Computed values

MgNb2O6 (magnesium niobium oxide) in No. 12 | PBEsol | lowest ω_opt(Γ) (< 0 if imaginary) -75.36 1/cm | direction-averaged n(0) 2.114
As3Ga2In4P3 in No. 156, 3 GPa | GW (G0W0 from HSE06) | theoretical VBM–CBM gap 1.21 eV
B3RbS5 in No. 1 | MACE-MPA-0 (machine-learned potential) | G_Hill 10.96 GPa | Young's modulus E in the Hill approximation 28.36 GPa | Poisson's ratio (Voigt–Reuss–Hill average) 0.294 | longitudinal sound speed in the polycrystalline material 4.064 km/s | polycrystalline transverse sound velocity 2.196 km/s | Debye temperature derived from elastic moduli 258.2 K
ClF2Rb in No. 166 | r²SCAN | conduction-band effective mass 1.47 m_e
InNiSn intermetallic in No. 131 | AM05 | DOS near EF (about ±0.2 eV) 0.441 states/eV per atom
As5In7P2 in No. 160 | PBEsol | lowest ω_opt(Γ) (< 0 if imaginary) 25.12 1/cm | κl,avg (300 K) 20.35 W/m·K | κL perpendicular to c at 300 K 21.14 W/m·K | lattice contribution to the c-axis thermal conductivity at 300 K 18.79 W/m·K | directionally averaged lattice thermal conductivity at 300 K without isotope scattering 20.39 W/m·K
ScRhH6 in R-3m | LDA | formation energy -0.42 eV/atom
Al4BAs3Sb2 in Cm | PET-OMat-S (machine-learned potential) | Debye temperature derived from elastic moduli 357.4 K
ZnCd4S4Te in I-4 | HSE06 | conduction-band effective mass 0.15 m_e
Cu3Pt intermetallic in No. 25 | PBEsol | resistivity ρ at 300 K 3.9 uOhm cm; vs expt.: Cu3Pt (disordered fcc (A1), Fm-3m): resistivity 1.8 μΩ cm (298 K, phonon part only, residual resistivity subtracted)
ordered Rb2S0.5Se0.5 in No. 123 | DD-RSH-CAM | theoretical smallest direct gap 3.959 eV
RuRh2Pt intermetallic in No. 119 | HSEsol | DOS near EF (about ±0.2 eV) 0.905 states/eV per atom | average band velocity magnitude at EF 5.717 10⁵ m/s
VRh7 intermetallic in No. 225 | PET-MAD-S 1.6 (machine-learned potential) | cell volume per atom 13.6 A^3/atom
orthorhombic PtSi in No. 62, +1% strain applied along the [001] axis | PBEsol | cell volume per atom 14.9 A^3/atom; vs expt.: unstrained PtSi (Pnma): volume 14.79 Å³/atom (diffraction)
Cl4SW in No. 2, 2 GPa | r2SCAN+D3(BJ) | length of lattice vector a 5.840 angstrom | unit cell dimension b 6.638 angstrom | c-axis length 7.919 angstrom | mass density 4.284 g/cm3 | mean NN distance 2.226 angstrom | shortest S nearest-neighbour distance 2.080 angstrom; vs expt.: Cl4SW (P-1): a = 6.092 Å (single crystal, single-crystal X-ray diffraction, on the paper's own axes); Cl4SW (P-1) at ambient pressure: density 3.76 g/cm³ (single crystal, X-ray density, X-ray diffraction)
AgCdCuSe4Si in No. 82 | PBEsol | elastic stiffness c33 75.93 GPa | elastic stiffness c44 27.07 GPa | Poisson's ratio (Voigt–Reuss–Hill average) 0.359 | longitudinal sound speed in the polycrystalline material 4.032 km/s | polycrystalline transverse sound velocity 1.891 km/s | Debye temperature derived from elastic moduli 221.7 K
La3FeSb (lanthanum iron antimonide) in No. 99 | r2SCAN-L | formation energy -0.51 eV/atom
Li2NaZnF6 (lithium sodium zinc fluoride) in No. 225 | SevenNet-0 (machine-learned potential) (remark: without LO-TO splitting) | ω_max(Γ) 501 1/cm
NbZn intermetallic in No. 123 | PET-MAD-S 1.6 (machine-learned potential) | elastic stiffness c11 217.1 GPa | elastic stiffness c12 79.19 GPa | elastic stiffness c13 129.3 GPa | elastic stiffness c33 205.1 GPa | elastic stiffness c44 123.5 GPa
ordered Hf1.5Zr0.5S in No. 164 | r²SCAN | mass density 9.776 g/cm3 | mean NN distance 2.592 angstrom | length of lattice vector a 6.903 angstrom | c-axis length 5.687 angstrom | average distance between Zr and its 3 nearest neighbours 2.595 angstrom | average distance between Hf and its 3 nearest neighbours 2.592 angstrom
LiZnN (lithium zinc nitride) in No. 216, -0.5% strain applied along the [111] axis | SCAN | E(ε) − E(0) 0.188 meV per atom | tension-positive uniaxial stress -1.096 GPa
Ag3AlGa2O6 (silver aluminum gallium oxide) in No. 12, +1% strain applied along the [001] axis | r²SCAN | cell volume per atom 11.7 A^3/atom
CaMgAgY intermetallic in No. 216, +2.4% strain applied along the [110] axis | rMS-RPBEl | DOS near EF (about ±0.2 eV) 0.799 states/eV per atom | average band velocity magnitude at EF 4.295 10⁵ m/s | E(ε) − E(0) 2.548 meV per atom | tension-positive uniaxial stress 1.305 GPa
ZrPdSi (zirconium palladium silicide) in No. 189 | PBEsol (remark: without LO-TO splitting) | ω_max(Γ) 364 1/cm